First-principles data

- Rb-Ba-Hg-Bi compound RbBaHgBi (#216): r2SCAN+rVV10 enthalpy of formation -0.7 eV atom⁻¹
- La2Rh2Au3 (C2/m): r2SCAN meta-GGA mean La Bader volume 20.8 Å3, mean Rh Bader volume 21.1 Å3, mean Au Bader volume 21.5 Å3
- KScNb₆Cl₁₈ (potassium scandium niobium chloride) (#146): r2SCAN meta-GGA ⟨q_Bader⟩(K) 0.90 e, ⟨q_Bader⟩(Sc) 2.03 e, ⟨q_Bader⟩(Nb) 1.39 e, ⟨q_Bader⟩(Cl) -0.63 e
- Ba₅Gd₈Zn₄O₂₁ (barium gadolinium zinc oxide) (#87): r2SCAN meta-GGA electron effective mass for density of states calculations 3.5 m₀, conduction-band effective DOS at 300 K 1.7e+20 per cm³, energy offset of the next same-spin conduction band 0.19 eV, effective hole mass 1.3 m₀, m*_DOS,h 2.0 m₀, hole effective density of states (Nv) at 300 K 7e+19 per cm³
- Sr₃OS₂ (#164): r2SCAN shifted to the HSE06 gap ordinary refractive index at 589 nm 2.09, n (E ∥ c, λ = 589 nm) 2.12
- MgPt2In (Pmm2): r2SCAN meta-GGA imaginary dielectric function ε_2 (interband only) at 3 eV 9.3, imaginary dielectric function ε_2 (interband only) at 5 eV 6.2
- ScHfAs₂ (scandium hafnium arsenide) (#141): r2SCAN meta-GGA PDOS(E_F) of scandium 3d orbitals per eV per atom of Sc 0.45, PDOS(E_F) of hafnium 5d orbitals per eV per atom of Hf 0.78, PDOS(E_F) of arsenic 4s orbitals per eV per atom of As 0.005, PDOS(E_F) of arsenic 4p orbitals per eV per atom of As 0.10
- CaPtF₆ (calcium platinum fluoride) (#163): r2SCAN meta-GGA cell volume per atom 14 A^3/atom; vs experiment: CaPtF6 (R-3): volume 14.64 Å³/atom (diffraction)
- K₃PrBi₂Se₆ (potassium praseodymium bismuth selenide) (#12): r2SCAN+rVV10 shortest Bi–Se bond length 2.96 angstrom, shortest Pr–Se bond length 2.99 angstrom, shortest K–Se bond length 3.26 angstrom
- Ca₅Rh₁₉P₁₂ (calcium rhodium phosphide) (#189): r2SCAN meta-GGA real part ε_1 of the complex permittivity for 633 nm light 5.1, imaginary relative permittivity (2nk) at 633 nm 23
- Mn₄P₇O₂₄ (#2): r2SCAN+U shifted to the HSE06 gap RI at 589 nm (vibration direction 11° from b) 1.87, n (λ = 589 nm, E at 28° to c) 1.98, refractive index n at 19° from [100] (λ = 589 nm) 2.06
- La-Co-Zn compound LaCoZn₂ (#63): r2SCAN meta-GGA zinc 3d occupation number per atom 9.9, zinc 3d band centre (filled states only, Fermi level at zero) -7.25 eV
- Zr-Co-Rh compound Zr₄Co₃Rh (#166): r2SCAN meta-GGA Rh atomic magnetic moment μ(Rh) 0.31 μ_B
- CaPbTi₂O₆ (calcium lead titanium oxide) (#38): r2SCAN meta-GGA electron effective mass along a 0.72 m₀, electron effective mass along [010] 0.73 m₀
- La3Pd2Au (R-3c): r2SCAN meta-GGA DOS at E_F with SOC 0.91 per eV per atom
- K₆GaAs₃ (potassium gallium arsenide) (#11): HSE06 hybrid DFT calculated energy band gap 1.0 eV
- Tl₃Ca₂Cl₇ (thallium calcium chloride) (#65): r2SCAN+rVV10 shortest Ca–Cl bond length 2.59 angstrom, shortest Tl–Cl bond length 3.46 angstrom
- Ru2GeSi (P4/mmm): r2SCAN meta-GGA enthalpy of formation -0.4 eV atom⁻¹
- K2Po (Fm-3m): r2SCAN shifted to the HSE06 gap + SOC α_dir(589 nm) 4.4 per μm, ideal PCE at 0.5 μm absorber thickness (direct transitions only) 24.5 %
- Y-Mg-Cu compound YMg₃Cu (#65): r2SCAN meta-GGA unscreened free-electron (Drude) plasma energy 3.87 eV, lowest principal unscreened plasma frequency 2.90 eV, lowest plasmon excitation energy 11.50 eV, −Re(ε)/Im(ε) at a wavelength of 633 nm 0.89, opaque-surface solar absorptance α_sol 31 %, visible light transmission (VLT) through a 10 nm film 31 %
- Al₂Ir₂CoFeV₂ (#115): r2SCAN meta-GGA optical absorption per unit volume of a small spherical particle in water between 400 and 700 nm 8.8 μm²/μm³, optical absorption per unit volume of a small spherical particle in water between 700 and 1350 nm 4.3 μm²/μm³
- ZrTiCo (Imma): r2SCAN meta-GGA enthalpy of formation -0.2 eV atom⁻¹
- La-Au-Zn-Ga compound LaAuZnGa₂ (#119): r2SCAN meta-GGA cell volume per atom 20 A^3/atom
- NaMoF6 (C2/m): HSE06 hybrid DFT calculated energy band gap 2.2 eV